Compound; Space group; System; Theory; Remark; Result; measured
Fe3 Ga1; -; film with its surfaces parallel to the (111) planes, about 8 Å thick, with Mn for the outermost Fe; PBE; -; "mean distance to the nearest neighbour 2.574 Å; height between the outermost atoms 6.582 Å; distance from a replaced site to the nearest atom of the rest of the film 2.592 Å"; -
1T-TiSe2; P-3m1; sheet, 4 layers; LDA; -; work function 5.6 eV; -
tetradymite-type Bi₂SeTe₂; -; free-standing 2D crystal, 3 layers; PBE+D3(BJ); -; electron affinity 4.7 eV; -
Al3 As4 In2 P1(010) surface; Imm2; 8.2 Å film; PBEsol; -; electron affinity 4.2 eV; -
Ag1 Au1 Pd2 Sn2; P-3m1; Zn_Au, 1 in 6; PBEsol; -; "lattice constant a 4.645 Å; lattice constant c 5.646 Å; mean distance from the doped site to its 14 nearest neighbours 2.951 Å; change in volume per atom -0.202 %"; -
Cd2 S1 Se1(11-20) surface; R3m; 4.2 Å film; PBEsol; -; electron affinity 3.8 eV; -
As2 Co1 Eu1 Mn1(100) surface; I-4m2; 7.9 Å film; PBEsol; -; surface energy 1.5 J/m²; -
Pt2 Se6 Sn1; P-3m1; Sb_Se (site 1 of 3), 1 in 24; PBE+D3(BJ); -; substitution energy 0.2 eV; -
Cd5 Mg1 Se3 Te3; P3m1; P_Te (next to 3 Cd and 1 Mg), 1 in 9; PBEsol; -; calculated gap between filled and empty levels 0.000 eV; -
Br3 Cu1 Rb1(010) surface; Pbcn; 18.3 Å film; PBEsol; not the ground state; net moment 0.2 μB per atom; -
Cl1 F1 Pb1; Pmmn; V_Cl⁰, under -2% of biaxial strain in the (100) plane, 24-atom cell; LDA; -; "calculated widest gap near the Fermi level 3.006 eV; calculated gap between filled and empty levels 0.027 eV"; undoped Cl1 F1 Pb1 (P4/nmm): optical gap 4.59 eV (single crystal, transmission edge)
Bi4 Br3 Cl1 S4; Pm; -; PBE+D3(BJ); -; volume 26 Å³ per atom; -